Simulation summary

When TlGaSeTe [No. 69] (uniaxially strained by -2% along [100]) is calculated with HSE06@PBE, the computed band gap is 0.78 eV.

When the sodium aluminum arsenide NaAl2As2 [No. 166] is calculated with r2SCAN+rVV10, the computed band gap is 0.00 eV.

When SrAgOF [No. 129] is calculated with r2SCAN meta-GGA, the computed band gap is 0.66 eV.

We ran DFT-LDA on Na3PS4 [No. 114] (pressure: 1.5 GPa) and found that its lattice constant a is 6.668 Å, its lattice constant c is 6.778 Å, its density is 2.515 g/cm³, its mean distance to the nearest neighbour is 2.309 Å, its shortest distance from Na to its first shell of neighbours is 2.716 Å and its longest distance from Na to its first shell of neighbours is 2.918 Å. When Na3PS4 (cubic, I-43m) at ambient pressure is measured, the density is 2.2 g/cm³ (approximate value). When Na3PS4 (tetragonal, P-421c) at ambient pressure is measured, a = 6.952, c = 7.076 Å (diffraction).

When the magnesium aluminum hafnium oxide MgAl2HfO6 [No. 123] is calculated with MACE-MPA-0 (machine-learned potential), the elastic constant C44 is 116.8 GPa, the Poisson's ratio (Hill average) is 0.251, the longitudinal speed of sound in a polycrystal is 7.695 km/s, the transverse speed of sound in a polycrystal is 4.435 km/s and the elastic Debye temperature is 687.1 K.

We ran GGA-PBE on SnSi4C5 [No. 156] and found that its static dielectric constant is 11.2.

When Y2PBrCl2 [No. 47] is calculated with GGA-PBEsol, the density of states within about 0.2 eV of the Fermi level is 0.255 states/eV per atom.

When the barium lead zirconium oxide BaPbZr2O6 [No. 25] (biaxially strained by +2% in the (001) plane) is calculated with GGA-PBE (remark: doubtful), the mean electron effective mass is 0.75 electron masses.